Simulation summary

PET-MAD-S 1.6 (machine-learned potential) gives Y₃InN₄ (space group Pm3̄m) a V/N of 14.3 Å³/atom.

PBEsol gives In2SbCl (space group Pmn21) (+1% uniaxial strain along [010]) an energy relative to the unstrained structure of 0.354 meV per atom and a σ (uniaxial, tension positive) of 0.392 GPa.

PET-OMAD-S+D3(BJ) (machine-learned potential) gives CuPt-ordered InP₀.₅As₀.₅ (space group R3m) (+3% biaxial strain in the (0001) plane, other dimensions held) (remark: without LO-TO splitting) a highest-frequency Γ mode without LO–TO splitting of 297 cm-1.

HSE06 predicts that MgBeZn₂S₄ (space group R3m) has a calculated Eg (direct) of 3.996 eV.

PBE predicts that Co₆InGe₆ (space group P6/mmm) has a formation energy from the elements of -0.09 eV atom⁻¹.

SevenNet-l3i5 (machine-learned potential) gives In₂Ga₂AlSb₅ (space group Imm2) (+3% biaxial strain in the (001) plane) a V/N of 33.3 Å³/atom.

PBEsol predicts that MnSiN2 (space group Pna21) has a maximum site-projected spin moment of 3.469 Bohr magnetons.

r2SCAN+rVV10 gives NbWSSe3 (space group P3m1) (+2% biaxial strain in the (0001) plane) an electronic density of states near the Fermi level (within about 0.2 eV) of 0.491 states/eV per atom.

PBEsol gives NaSbN₂ (space group R3̄m) (remark: without LO-TO splitting) a highest-frequency Γ mode without LO–TO splitting of 572 cm-1.

LDA gives Ag₂PdH₄ (space group I4/mmm) a V/N of 9.8 Å³/atom.

Stillinger-Weber (force field) predicts that zinc-blende CdSe (space group F-43m) has a V/N of 27.7 Å³/atom. In experiments on CdSe (P63mc), the volume is 28.05 Å³/atom (diffraction).

SCAN predicts that ZrPb₃ (space group I4/mmm) has an electronic density of states near the Fermi level (within about 0.2 eV) of 0.573 states/eV per atom.